According to PET-OMAD-S (machine-learned potential), tetragonal Ca2ZnGa3Al4 in P-4m2, No. 115 (remark: without LO-TO splitting) has a highest Γ-point phonon frequency of 345 1/cm. According to MACE-MPA-0 (machine-learned potential), monoclinic CsSnFBr2 in P21/m, No. 11 (remark: without LO-TO splitting) has a highest Γ-point phonon frequency of 412 1/cm. At the SevenNet-0+D3(BJ) (machine-learned potential) level, tetragonal SrAcGaO4 in I4mm, No. 107 (remark: without LO-TO splitting) shows a highest Γ-point phonon frequency of 607 1/cm. At the SevenNet-l3i5+D3(BJ) (machine-learned potential) level, orthorhombic CaZr2TeO8 in Cmmm, No. 65 (remark: without LO-TO splitting) shows a highest Γ-point phonon frequency of 778 1/cm. At the r2SCAN level, tetragonal Cs4TlI4Cl in I4, No. 79 (-0.8% [100] uniaxial strain) (remark: without LO-TO splitting) shows a highest Γ-point phonon frequency of 107 1/cm. At the PBEsol level, trigonal BaZrN2O8 in P-3m1, No. 164 (remark: without LO-TO splitting) shows a highest Γ-point phonon frequency of 1097 1/cm. At the PET-MAD-S 1.6 (machine-learned potential) level, Na5NCl2 in R-3m (remark: without LO-TO splitting) shows a highest Γ-point phonon frequency of 439 1/cm. At the r2SCAN level, hexagonal Ti6SeO5 in P-62m, No. 189 (+2% (10-10) biaxial strain) (remark: without LO-TO splitting) shows a highest Γ-point phonon frequency of 458 1/cm. At the r2SCAN level, tetragonal Ba2RuRhPb2 in P-4m2, No. 115 (remark: without LO-TO splitting) shows a highest Γ-point phonon frequency of 166 1/cm. According to PBEsol, hexagonal Sc2N in P63mc, No. 186 (remark: without LO-TO splitting) has a highest Γ-point phonon frequency of 473 1/cm. At the r2SCAN level, CdO in R3m (remark: without LO-TO splitting) shows a highest Γ-point phonon frequency of 453 1/cm. As measured, CdO (rocksalt, Fm-3m) has a highest zone-centre phonon of 262 cm⁻¹ (infrared measurements). At the PBEsol level, PbO2 in I41/amd (-3% biaxial strain in the (100) plane) (remark: without LO-TO splitting) shows a highest Γ-point phonon frequency of 685 1/cm. Experimentally, unstrained PbO2 (P42/mnm) has a highest zone-centre phonon of 653 cm⁻¹ (Raman). According to PBEsol, monoclinic ordered Al0.5In1.5SSe2 in Cm, No. 8 (remark: without LO-TO splitting) has a highest Γ-point phonon frequency of 468 1/cm. According to r2SCAN, BaYAgTe3 in Cmcm (remark: without LO-TO splitting) has a highest Γ-point phonon frequency of 161 1/cm. According to SG4, alpha-VIr in Cmmm, No. 65 (+1.2% [010] uniaxial strain) (remark: without LO-TO splitting) has a highest Γ-point phonon frequency of 341 1/cm. At the MACE-MPA-0 (machine-learned potential) level, tetragonal AgHg2GaTe4 in I-42m, No. 121 (remark: without LO-TO splitting) shows a highest Γ-point phonon frequency of 165 1/cm. According to PBEsol, trigonal Cd3Zn3S5Se in P3m1, No. 156 (at the lattice parameters of Mg3Zn3S5Se) (remark: without LO-TO splitting) has a highest Γ-point phonon frequency of 356 1/cm. At the r2SCAN level, HgTe in F-43m (remark: without LO-TO splitting) shows a highest Γ-point phonon frequency of 100 1/cm. Experiment gives HgTe (zinc blende, F-43m) a highest zone-centre phonon of 116 cm⁻¹ (film, 1.5 K, resonant Raman scattering). At the PBEsol level, orthorhombic Al2B3N5 in Imm2, No. 44 (under 3 GPa) (remark: without LO-TO splitting) shows a highest Γ-point phonon frequency of 1048 1/cm. According to r2SCAN, tetragonal HfZrZnIn in P4mm, No. 99 (at the lattice parameters of HfTiZnIn) (remark: without LO-TO splitting) has a highest Γ-point phonon frequency of 224 1/cm. According to PET-OMat-S (machine-learned potential), cubic ScMoCr4 in F-43m, No. 216 (remark: without LO-TO splitting) has a highest Γ-point phonon frequency of 386 1/cm. According to MACE-MPA-0 (machine-learned potential), cubic Eu2FeH6 in Fm-3m, No. 225 (-1% (001) biaxial strain) (remark: without LO-TO splitting) has a highest Γ-point phonon frequency of 1625 1/cm. At the PBEsol level, Hf2MnIr in Fm-3m (remark: without LO-TO splitting) shows a highest Γ-point phonon frequency of 214 1/cm. At the PBEsol level, tetragonal CaZn3Ga in I4mm, No. 107 (remark: without LO-TO splitting) shows a highest Γ-point phonon frequency of 222 1/cm. According to PBEsol, Mg4ZnSe5 in R3m (remark: without LO-TO splitting) has a highest Γ-point phonon frequency of 328 1/cm. According to PET-OMat-S+D3(BJ) (machine-learned potential), cubic Ba6GeO8 in Fm-3m, No. 225 (remark: without LO-TO splitting) has a highest Γ-point phonon frequency of 429 1/cm. At the SG4 level, cubic MgZrIrTl in F-43m, No. 216 (remark: without LO-TO splitting) shows a highest Γ-point phonon frequency of 285 1/cm. According to PET-OMat-S (machine-learned potential), tetragonal Mo2IrNi in P4/mmm, No. 123 (remark: without LO-TO splitting) has a highest Γ-point phonon frequency of 209 1/cm. According to PBEsol, tetragonal MoCo8 in I4/mmm, No. 139 (remark: without LO-TO splitting) has a highest Γ-point phonon frequency of 286 1/cm. At the SevenNet-0 (machine-learned potential) level, monoclinic Tl7Sn3 in C2/m, No. 12 (remark: doubtful: it relaxed to a cell whose proportions differ from the given one's by over 8%; without LO-TO splitting) shows a highest Γ-point phonon frequency of 90 1/cm. According to PBEsol, tetragonal Nb2TiCN2 in I4/mmm, No. 139 (remark: without LO-TO splitting) has a highest Γ-point phonon frequency of 721 1/cm. According to PBEsol, cubic ScZrRhCu in F-43m, No. 216 (under 6 GPa) (remark: without LO-TO splitting) has a highest Γ-point phonon frequency of 246 1/cm.